Computed values

1. Cr1 O6 Sc1 Te1 (P321): DFT-r2SCAN formation energy -2.31 eV per atom
2. ZrTaZn₆ intermetallic (P4/mmm): DFT-r2SCAN volume 15.5 Å³ per atom
3. Hf18Cu24Si12B (Amm2), no spin: DFT-r2SCAN formation energy -0.50 eV per atom
4. olivine-type Mg₂GeS₄: DFT-HSE06 calculated band gap 3.49 eV
5. InTa7O19 (P-6c2), interstitial Te: r2SCAN, against HSE06's band edges defect's donor level, below the conduction-band bottom 0.91 eV, defect's deepest level, from the nearer band edge 0.91 eV
6. C1 Mg1 N2 (R3̄m): a hybrid's calculation of manganese's light (HSE06 ΔSCF on r2SCAN+U's structure, scaled to measurement) energy of Mn²⁺'s emission 1.694 eV
7. F2 N5 P1 S3 (R3m), (055̄1)-oriented surface: r2SCAN+rVV10 surface energy 0.15 J/m²
8. Ca₂MoO₅ (calcium molybdenum oxide) (C2), cobalt interstitial: the study of a defect in HSE06 (with r2SCAN's lattice and size correction) defect's donor level by HSE06, below the conduction-band bottom 1.22 eV, defect's deepest level by HSE06, from the nearer band edge 1.81 eV